formula & symmetry & system & theory & remark & workfunction [eV] & lab value \\
\hline
(10$\bar{1}$0)-oriented TaCr$_{2}$ surface & P6$_{3}$/mmc & 4.2-Å-thick slab & r²SCAN & doubtful & 4.4 & - \\
(110)-oriented TiNbRu$_{2}$ surface & Fm$\bar{3}$m & 8.7-Å-thick slab & GGA-PBEsol & - & 4.5 & - \\
Mn2PdNi & P4/mmm & (110) surface, 8.1 Å film & vdW-DF-C09 & - & 4.4 & - \\
(100)-oriented orthorhombic Ni$_{2}$Si surface & - & 7.4-Å-thick slab & GGA-PBEsol & - & 4.8 & Ni2Si (Pnma): work function 4.9 eV \\
(100)-oriented CoNiB$_{2}$ surface & C2/m & 10.8-Å-thick slab & PW91 & - & 4.8 & - \\
ordered FeSe$_{0.5}$S$_{0.5}$ & - & freestanding sheet & GGA-PBE & doubtful & 4.6 & - \\
(001)-oriented C54 TiSi$_{2}$ surface & - & 4.3-Å-thick slab & GGA-PBEsol & - & 4.1 & TiSi2 (Fddd): work function 3.95 eV \\
(110)-oriented Fe surface & Fm$\bar{3}$m & 3.6-Å-thick slab & PW91 & doubtful & 4.1 & Fe (phase not stated): work function 4.5 eV (single crystal, (110) face, stepped surface) \\
MoReS4 & Cm & sheet, 3 layers & rVV10 & - & 4.6 & - \\
(100)-oriented Hf$_{2}$Ta$_{3}$ surface & C2/m & 6.9-Å-thick slab & LDA & - & 3.5 & - \\
(010)-oriented B33 ZrNi surface & Cmcm & 4.9-Å-thick slab & r²SCAN & - & 3.6 & - \\
(11$\bar{2}$0)-oriented AgAl$_{6}$ surface & R$\bar{3}$ & 11.3-Å-thick slab & GGA-PBEsol & - & 4.2 & - \\
NiPt & R-3m & (11-20) surface, 5.4 Å film & GGA-PBEsol & - & 5.1 & - \\
(010)-oriented ordered In$_{0.5}$Al$_{0.5}$Sb surface & Cm & 5.7-Å-thick slab & GGA-PBE & - & 4.3 & - \\
Ni2GeSi & Pmc21 & (010) surface, 5.6 Å film & r²SCAN & - & 4.4 & - \\
(010)-oriented NbW$_{2}$Mo$_{3}$ surface & Cmm2 & 9.0-Å-thick slab & r²SCAN & - & 4.6 & - \\
W$_{2}$MoS$_{3}$Se$_{3}$ & - & point defect I$_\text{Se}$ (site 3 of 3) in a sheet, doped with 16.7% iodine & GGA-PBE & doubtful & 3.6 & - \\
NbP & I41md & (110) surface, 7.1 Å film & r²SCAN & - & 3.9 & - \\
ordered TiSi$_{0.5}$Ge$_{0.5}$ & - & thin film exposing the (100) face, thickness t ≈ 7 Å (ordered-cell indices) & LDA & - & 4.2 & - \\
NbSnS4 & - & Al substituting for Sn in a sheet, 16.7% Al & GGA-PBEsol & - & 5.7 & - \\
(001)-oriented Ta$_{3}$V$_{2}$C$_{5}$ surface & Immm & 7.7-Å-thick slab & GGA-PBEsol & - & 4.2 & - \\
hexagonal graphite (C) & - & freestanding sheet, 3L & rev-vdW-DF2 & doubtful & 4.5 & C (graphene, P63/mmc): work function 4.5 eV (monolayer, UPS) \\
(001)-oriented CuAl$_{4}$ surface & C2/m & 11.9-Å-thick slab & r²SCAN & - & 4.3 & - \\
(100)-oriented TiPtSiGe surface & Pmn2$_{1}$ & 7.3-Å-thick slab & GGA-PBE & - & 4.4 & - \\